DFT results

Calculations on NbNiSi [Pnma, #62] with DFT (PBE) yield a maximum site-projected spin moment of 0.000 μ_B.

Calculations on CoPdPbBi [Amm2] with DFT (PBE) yield a maximum site-projected spin moment of 1.310 μ_B.

Calculations on La2MnFeO6 [P4/mmm, #123] (at p = 5 GPa) with hybrid DFT (HSE06) (remark: doubtful) yield a maximum site-projected spin moment of 3.851 μ_B.

Calculations on CaCo2O3 [Pmmn, #59] with DFT (r2SCAN) yield a maximum site-projected spin moment of 2.540 μ_B.

With DFT (PBEsol), we obtain for L11 NiCu (-3.6% biaxial (0001) strain at constant perpendicular cell length) (remark: doubtful) a maximum site-projected spin moment of 0.000 μ_B.

Calculations on GdZrPt6 [P63/mmc, #194] with PBE+U yield a maximum site-projected spin moment of 6.870 μ_B.

Calculations on K4MnPtF12 [R-3m, #166] with PBE+U yield a maximum site-projected spin moment of 2.557 μ_B.

With DFT (r2SCAN), we obtain for Fe4Mn3SnO12 [C2/m, #12] a maximum site-projected spin moment of 4.040 μ_B.

Calculations on Ag4MnVO6 [C2/c, #15] with DFT (r2SCAN) yield a maximum site-projected spin moment of 3.720 μ_B.

Calculations on nickel(II) orthosilicate spinel (FM state) with rSCAN yield a maximum site-projected spin moment of 1.657 μ_B. In experiments on Ni2SiO4 (Pnma), the ordered moment is 2.03 μB (for Ni, 2 K, neutron powder diffraction).

Calculations on MnVO3F [Cmcm] with PBE+U yield a maximum site-projected spin moment of 3.860 μ_B.

Calculations on vanadium(II) fluoride (VF2) [P42/mnm, #136] (+1% biaxial (001) strain at constant perpendicular cell length) with TPSS yield a maximum site-projected spin moment of 2.683 μ_B.

With DFT (PBE), we obtain for BaCo2Si2 [P21/c, #14] a maximum site-projected spin moment of 0.000 μ_B.

Calculations on Na3Cr4Co5O16 [P1, #1] with PBE+U yield a maximum site-projected spin moment of 2.970 μ_B.

Calculations on MnCl2 [C2/m] (+2% uniaxial strain along [100]) with rev-vdW-DF2 yield a maximum site-projected spin moment of 4.405 μ_B, a strain energy of 1.195 meV atom⁻¹ and a σ_uniaxial (tensile > 0) of 0.985 GPa.

Calculations on WTi2ReS8 [P-6m2, #187] (+0.8% (0001) biaxial strain) with PBE+D3(BJ) (remark: doubtful) yield a maximum site-projected spin moment of 0.333 μ_B.

Calculations on RbFeCl3 [P63/mmc] (+2% biaxial strain in the (0001) plane) with HSEsol yield a maximum site-projected spin moment of 3.638 μ_B. When unstrained RbFeCl3 (P63/mmc) is measured, the ordered moment is 2 μB (for Fe, 1.6 K, neutron powder diffraction).

Calculations on Bi2FeAlO6 [R3, #146] with B3LYP yield a maximum site-projected spin moment of 4.119 μ_B.

Calculations on Li3Ni2Ge3 [Pn-3m, #224] with DFT (PBE) yield a maximum site-projected spin moment of 0.000 μ_B.

Calculations on Hf3VO8 [P-4m2, #115] (at p = 6 GPa) with DFT (r2SCAN) yield a maximum site-projected spin moment of 1.104 μ_B.

Calculations on La2NiSnO6 [Fm-3m, #225] (at p = 10 GPa) with PBEsol+U yield a maximum site-projected spin moment of 1.650 μ_B.

Calculations on VNiP2S6 [C2, #5] with r2SCAN+rVV10 yield a maximum site-projected spin moment of 2.301 μ_B.

With DFT (PBE), we obtain for ScMnB2 [P63/mmc, #194] a maximum site-projected spin moment of 0.540 μ_B.

With DFT (PBE), we obtain for GdScO3 [Pnma] (+2% biaxial strain in the (001) plane) a maximum site-projected spin moment of 6.777 μ_B, a strain energy of 8.221 meV atom⁻¹ and an average in-plane stress (tensile positive) of 5.291 GPa.

With PBE0, we obtain for β-CrPO4 [Cmcm] (-3% biaxial strain in the (001) plane) (remark: not the ground state) a maximum site-projected spin moment of 2.892 μ_B. Measurements on unstrained CrPO4 (β, CrVO4 type, Cmcm) find an ordered moment of 2.5 μB (for Cr, neutron diffraction).

Calculations on silver chromite (AgCrO2) [C2/m, #12] (+1.5% (010) biaxial strain) with DFT (PBEsol) yield a maximum site-projected spin moment of 2.646 μ_B, a strain energy of 5.069 meV atom⁻¹ and an average in-plane stress (tensile positive) of 4.912 GPa.

Calculations on MnP2O7 [P63/m] (spins ferromagnetic) with DFT (LDA) yield a maximum site-projected spin moment of 2.814 μ_B.

With PBE+U, we obtain for Gd8CoGa3 [P63mc] a maximum site-projected spin moment of 7.020 μ_B.

With r2SCAN+D3(BJ)-ATM, we obtain for Mg5CuO6 [Cm] a maximum site-projected spin moment of 0.670 μ_B.

With DFT (PBE), we obtain for MnRh3Pd3P4 [Amm2] a maximum site-projected spin moment of 3.760 μ_B.

Calculations on CrBr2 [C2/m] (at 6 GPa) with rVV10 (remark: not the ground state) yield a maximum site-projected spin moment of 3.450 μ_B.

With PBE+U, we obtain for CrGaO3 [R32, #155] (+2.25% (0001) biaxial strain) a maximum site-projected spin moment of 2.723 μ_B.